DFT results

We ran DFT (r2SCAN) on AlB2P3 in Imm2 and found that its volume is 14.3 Å³/atom.

When monoclinic PtOF2 in No. 14 is calculated with r²SCAN+rVV10, the magnetic moment is 0.00 μB/atom.

When the (103) surface of MoCr2Mn2 in I4/mmm is calculated with r²SCAN+rVV10, the work function is 4.21 eV.

We ran r²SCAN+U on orthorhombic V4MnO5 in No. 36 and found that its formation energy is -2.08 eV/atom.

When BeP2N4 in Fd-3m is calculated with HSEsol, the calculated band gap is 5.13 eV.

When hexagonal CrHfAs in No. 189 is calculated with DFT (r2SCAN), the volume is 16.3 Å³/atom.

We ran DFT (r2SCAN) on the (10-14) surface plane of rhombohedral MoCrO3 in No. 161 (remark: may be polar) and found that its surface energy is 1.68 J/m2.

We ran r²SCAN+rVV10 on rhombohedral Sn5Te4 in No. 166 and found that its density is 5.90 g/cm³, its energy above competing phases is 85 meV/atom, its cohesive energy is 3.21 eV/atom and its states at Fermi level is 0.04 per eV per atom.

We ran DFT (r2SCAN) on Cs3AgI2 in Cmcm and found that its magnetic moment is 0.00 μB/atom.

We ran DFT (r2SCAN) on rhombohedral Ru3Ba4O12 in No. 166 and found that its density is 6.68 g/cm³, its energy above competing phases is -21 meV/atom, its cohesive energy is 5.28 eV/atom and its states at Fermi level is 0.44 per eV per atom.

When Sr2Y2Se5 in C2/m is calculated with DFT (r2SCAN), the formation energy is -2.27 eV/atom.

We ran r²SCAN+rVV10 on TiMoCo2Ge2 in P-4m2 and found that its shear modulus is 106 GPa and its Young's modulus is 269 GPa.

When the (111) surface plane of cubic PdMn2 in No. 227 is calculated with DFT (r2SCAN), the surface energy is 0.90 J/m2.

We ran hybrid DFT (HSE06) on monoclinic ferrous oxide (FeO) in No. 15 and found that its largest atomic moment is 3.39 μB, its magnetisation is 0.00 T and its lead of parallel spins over the best other order is -54 meV per magnetic atom. As measured, FeO (Fm-3m) has an ordered moment of 4.03 μB (for Fe, for the composition Fe₀.₉₉O, at 8 K, by neutron diffraction, on a powder).

When orthorhombic perovskite VScO3 is calculated with r²SCANh, the volume is 10.2 Å³/atom.

We ran DFT (r2SCAN) on orthorhombic Sn3Fe6Nb2Ti in No. 71 and found that its volume is 14.8 Å³/atom.